DFT results

When rock-salt YSe (P = 1.5 GPa) is calculated with PBEsol, the DOS within ~0.2 eV of E_F is 0.484 states/eV per atom, the average band velocity magnitude at E_F is 8.654 10⁵ m/s and the melting point is 2493 K. As measured, YSe (Fm-3m) at ambient pressure has a melting point of 2390 K (polycrystal, visual polythermal analysis). When NbTaMo2 [Fm-3m] is calculated with PBEsol, the DOS within ~0.2 eV of E_F is 0.586 states/eV per atom.